Computed values

- VMo5 in Cmmm: optB88-vdW electronic DOS in a window of about ±0.2 eV centered on the Fermi energy 0.560 states/eV per atom
- B6C in R-3m: rev-vdW-DF2 theoretical band-gap energy 0.0 eV
- CuAu-type In0.5Ga0.5As: MS2 average volume per atom 25 A^3/atom
- SrZnCuGe2 in I-4m2: HSE06 hybrid DFT theoretical band-gap energy 0.0 eV
- ZnSbO2I in P21/m: r2SCAN meta-GGA (remark: doubtful: it relaxed to a cell whose proportions differ from the given one's by over 8%) compression modulus 25 GPa
- GdScO2 in R-3m, at 12 GPa: DFT (PBEsol) average volume per atom 16 A^3/atom
- CsK2Rb2F5 in C2/m, -2% uniaxial strain along [001]: r2SCAN meta-GGA theoretical smallest direct gap 6.550 eV
- CoB (cobalt monoboride) in Pnma, +3% biaxial strain in the (010) plane: r2SCAN meta-GGA cell length a 5.267 Å, cell parameter along the b axis 2.965 Å, unit-cell parameter c 3.998 Å, ρ 7.420 g/cm^3, average nearest-neighbor distance 1.956 Å, shortest B–X distance (X in the first shell) 1.813 Å [expt.: CoB (Pnma): a = 5.25, b = 3.042, c = 3.956 Å (powder X-ray diffraction, on the paper's own axes); unstrained CoB (Pnma): density = 7.29 g/cm³]
- SrMg2N2 in P-3m1, +1.5% uniaxial strain along [1-100], other dimensions held: HSE06 hybrid DFT theoretical smallest direct gap 2.776 eV
- RbBe4As3 in P4/mmm, on the lattice of KBe4As3: HSE06 hybrid DFT theoretical band-gap energy 1.1 eV
- Pb2InO3F in P4/nmm: r2SCAN meta-GGA enthalpy of formation -1.6 eV/atom
- TiNiCuAl in F-43m, +0.5% biaxial strain in the (001) plane: r2SCAN meta-GGA lowest zone-center optical phonon frequency (negative if imaginary) 131.3 1/cm